Computed values

BiCdO2Cl [P2_1/m] by rev-vdW-DF2 -> computed Eg 2.94 eV
Sr2SnS3F2 [Pnma] by HSE06, corrected for spin-orbit coupling -> computed Eg 3.25 eV; vs measured: Sr2SnS3F2 (orthorhombic): band gap = 3.06 eV
Ag8GeS6 [Pna21] by rVV10 (remark: it relaxed far from the starting structure) -> computed Eg 0.44 eV; vs measured: band gap = 1.4 eV (single crystal)
antiferroelectric orthorhombic NaNbO3 [Pbcm] by HSE06+D3 -> computed Eg 3.95 eV; vs measured: band gap = 3.3 eV (perovskite)
Li2In2GeS6 [Cc], on the r2SCAN structure by DD-RSH-CAM with spin-orbit coupling -> computed Eg 3.89 eV; vs measured: band gap = 3.45 eV
NbS2Cl2 [C2/m] by optB88-vdW -> computed Eg 1.34 eV; vs measured: band gap = 1.89 eV (single crystal, 298 K, indirect, optical absorption)
Na3As-type Na3Sb by PBE0 -> computed Eg 1.55 eV; vs measured: band gap = 1.1 eV (hexagonal, Na3As type, n-type)
bismuthinite (Bi2S3) [Pnma] by HSEsol -> computed Eg 1.97 eV; vs measured: band gap = 1.25 eV (orthorhombic)
calcite-type FeCO3 by HSE06+D3 (remark: D3 may have made this false) -> computed Eg 3.70 eV
tetragonal CsPb2Br5 by hybrid DFT (HSE06) -> computed Eg 3.95 eV; vs measured: optical gap = 3.8 eV (powder, diffuse reflectance onset)
β-UO3 by RPBE (remark: it relaxed far from the starting structure) -> computed Eg 1.60 eV; vs measured: band gap = 2.17 eV (experimental value quoted from Idriss)
chalcopyrite AgGaS2 by PBE0 -> computed Eg 2.91 eV; vs measured: band gap = 2.73 eV
Ba3Bi2TeO9 [P-3c1], on the r2SCAN structure by mTASK -> computed Eg 3.32 eV
pyrope garnet Mg3Al2Si3O12, on the r2SCAN structure by an optimally tuned hybrid -> computed Eg 8.87 eV; vs measured: band gap = 8.7 eV (pyrope, 300 K, normal-incidence specular reflectance)
cubic Rb2TeI6, on the r2SCAN+rVV10 structure by LAK -> computed Eg 1.37 eV; vs measured: Rb2TeI6 (P4/mnc): optical gap = 1.43 eV (optical)
α-Mg3Bi2 [P-3m1] by r2SCAN+rVV10 -> computed Eg 0.26 eV; vs measured: Mg3Bi2 (amorphous): optical gap = 0.15 eV (film, possibly lowered by composition fluctuations, optical measurements)
H3PO4 [P2_1/c] by B3LYP -> computed Eg 7.96 eV
SeCl4 [C2/c] by revPBE+D3 -> computed Eg 2.88 eV
cotunnite-type SnCl2, on the r2SCAN+rVV10 structure by G₀W₀@r2SCAN -> computed Eg 4.81 eV; vs measured: band gap = 3.9 eV (300 K, diffuse reflectance)
Ba6BiB3S12 [P2_1/c], on the r2SCAN+rVV10 structure by hybrid DFT (HSE06) -> computed Eg 3.47 eV
Gd3Ga5O12 garnet, on the r2SCAN structure by HLE17 -> computed Eg 2.64 eV; vs measured: band gap = 5.7 eV (garnet, 298 K)
MnGeAs2 [I-42d] by BLYP -> computed Eg 0.48 eV
pyrite-type RuS2, on the r2SCAN structure by HISS -> computed Eg 2.29 eV; vs measured: band gap = 1.4 eV (laurite, approximate value)
zinc-blende AlAs [F-43m], on the r2SCAN structure by hybrid DFT (HSE06) -> computed Eg 2.09 eV; vs measured: band gap = 2.2 eV (0 K)
K3SmGa3B12S12I [P6_322] by DFT (PBE) (remark: 4f levels left out) -> computed Eg 2.48 eV; vs measured: optical gap = 2.35 eV (diffuse reflectance)
CsDyCdSe3 (cesium dysprosium cadmium selenide) [Cmcm], on the r2SCAN+rVV10 structure by hybrid DFT (HSE06) (remark: 4f levels left out) -> computed Eg 3.12 eV; vs measured: band gap = 2.57 eV (single crystal, (010) face)
B4C [Cm] by PBE0 -> computed Eg 4.52 eV; vs measured: B4C (R-3m): band gap = 2.09 eV (boron carbide, exact stoichiometry not stated; later revised value)
La4FeSb2Se10 [Pbcm] by r2SCAN0 -> computed Eg 2.75 eV
Mn3Ta2O8 (manganese tantalum oxide) [I4_1/a] by HSE06, corrected for spin-orbit coupling -> computed Eg 3.81 eV
Cs2Ba3(P2O7)2 [P2_12_12_1] by optB86b-vdW -> computed Eg 4.94 eV
SrCd2Sb2 (strontium cadmium antimonide) [P-3m1] by r2SCAN+rVV10 -> computed Eg 0.38 eV
brucite Mg(OH)2 [P-3m1] by hybrid DFT (HSE06) -> computed Eg 6.12 eV